Computed values

tetragonal Ba-Cu-Zn compound Ba5CuZn4 (space group P4/mmm) by WC → DOS within ~0.2 eV of EF 0.756 states/eV per atom
rhombohedral hafnium tantalum selenide Hf2TaSe6 (space group R-3), (0001) plane strained biaxially by +1.6%, remaining dimensions unchanged by r²SCAN+D3(BJ) → DOS within ~0.2 eV of EF 0.452 states/eV per atom, strain energy per atom 5.779 meV/atom, mean in-plane stress σ∥ (positive = tensile) 2.394 GPa
post-perovskite iron sesquioxide (space group Cmcm), +2.4% isotropic strain within the (010) plane by r²SCAN-L → DOS within ~0.2 eV of EF 0.706 states/eV per atom, spin polarization near the Fermi level 5.69 %, maximum spin magnetic moment on a single atom 3.913 μ_B; vs lab value: unstrained Fe2O3 (α, R-3c): ordered moment 4.9 μB (for Fe)
tetragonal U-Ni-In compound U2Ni2In (space group P4/mbm), +2.4% isotropic strain within the (001) plane by DFT-r2SCAN → DOS within ~0.2 eV of EF 1.878 states/eV per atom, spin polarization near the Fermi level 57.88 %, maximum spin magnetic moment on a single atom 1.698 μ_B
monoclinic Mn-Au-Pd compound Mn2Au4Pd3 (space group C2/m), in the Mn2Au4Cu3 lattice by DFT-HSE06 → DOS within ~0.2 eV of EF 0.278 states/eV per atom, spin polarization near the Fermi level -10.33 %, maximum spin magnetic moment on a single atom 4.481 μ_B
monoclinic Zr-Ir-Al-Ga compound Zr2Ir2Al3Ga (space group Cm), (010) plane strained biaxially by +3%, remaining dimensions unchanged by mBEEF → DOS within ~0.2 eV of EF 0.439 states/eV per atom
orthorhombic Al2 As3 In2 N1 (space group Amm2), +6.75% shear deformation between [100] and [001] by r²SCAN-L (remark: doubtful: the average over energy may be far from the value at the Fermi level itself, and can even change the other way) → DOS within ~0.2 eV of EF 0.131 states/eV per atom
Fe3CoAl4 (space group P4/mmm), at 8 GPa by DFT (LDA) → DOS within ~0.2 eV of EF 0.880 states/eV per atom, spin polarization near the Fermi level -56.88 %, maximum spin magnetic moment on a single atom 0.648 μ_B
tetragonal uranium platinum silicide UPt2Si2 (space group P4/nmm) by DFT-r2SCAN → DOS within ~0.2 eV of EF 0.605 states/eV per atom, spin polarization near the Fermi level 14.36 %, maximum spin magnetic moment on a single atom 2.252 μ_B; vs lab value: ordered moment 1.93 μB (tetragonal CaBe2Ge2-type, single crystal, for U, 2.3 K, unpolarized neutron diffraction)
tetragonal La-Au-Al-Sn compound La2Au3AlSn4 (space group P-4m2) by DFT (LDA) → DOS within ~0.2 eV of EF 0.275 states/eV per atom
orthorhombic As3 B2 Bi1 In2 (space group Fmm2) by WC → DOS within ~0.2 eV of EF 0.430 states/eV per atom
tetragonal Cu2 S1 Si1 Te2 (space group I4mm) by OFR2 (remark: doubtful) → DOS within ~0.2 eV of EF 0.345 states/eV per atom
cubic Pd-Cu-Sn compound Pd2CuSn (space group Fm-3m) by PBEsol+SOC → DOS within ~0.2 eV of EF 0.393 states/eV per atom, average Fermi velocity 8.943 10⁵ m/s
rhombohedral Ga-In compound Ga3In2 (space group R-3m) by DFT-HSE06 → DOS within ~0.2 eV of EF 0.346 states/eV per atom
monoclinic C1 Ge4 Sn1 (space group Cm), under uniaxial strain of -1.5% in the [001] direction by DFT (LDA) → DOS within ~0.2 eV of EF 0.099 states/eV per atom
orthorhombic Fe-Pt-Pd-Ni compound Fe3Pt2PdNi2 (space group Pmmm) by DFT-PBEsol → DOS within ~0.2 eV of EF 0.702 states/eV per atom, spin polarization near the Fermi level -39.50 %, maximum spin magnetic moment on a single atom 2.926 μ_B, MCA energy (positive for easy-axis anisotropy) 0.015 meV/atom, volumetric magnetocrystalline anisotropy Kmc (positive for easy axis, negative for easy plane) 0.187 MJ/m³, M_orb for the most magnetic atomic species 0.059 μ_B
hexagonal Ge1 Si1 Y1 (space group P63/mmc) by DFT-PBEsol (remark: doubtful) → DOS within ~0.2 eV of EF 0.499 states/eV per atom
rhombohedral Ru-Co compound Ru7Co (space group R-3m) by PBEsol+SOC → DOS within ~0.2 eV of EF 1.428 states/eV per atom, maximum spin magnetic moment on a single atom 1.292 μ_B, maximum on-site orbital magnetic moment (absolute value) 0.081 μ_B
rhombohedral nickel telluride Ni3Te4 (space group R-3m), pressurized to 5 GPa by WC → DOS within ~0.2 eV of EF 0.708 states/eV per atom
tetragonal Hf-Ti-Mo-Pd compound HfTiMoPd (space group P4mm), +2.4% isotropic strain within the (001) plane by LDA+SOC → DOS within ~0.2 eV of EF 0.720 states/eV per atom, average Fermi velocity 3.438 10⁵ m/s
monoclinic molybdenum(IV) oxybromide (space group C2/m), pressurized to 4 GPa by rev-vdW-DF2 → DOS within ~0.2 eV of EF 0.374 states/eV per atom
A15 Ti3Ir (space group Pm-3n) by r²SCAN+D3(BJ)-ATM → DOS within ~0.2 eV of EF 1.238 states/eV per atom
La2Mn2CSi2 (space group C2/m) by DFT-PBEsol (remark: doubtful: the average over energy may be far from the value at the Fermi level itself, and can even change the other way) → DOS within ~0.2 eV of EF 0.882 states/eV per atom
hexagonal Hf-Pt-Ni-Al compound Hf3Pt2NiAl3 (space group P-62m), under uniaxial strain of +1.6% in the [0001] direction by MS2 → DOS within ~0.2 eV of EF 0.369 states/eV per atom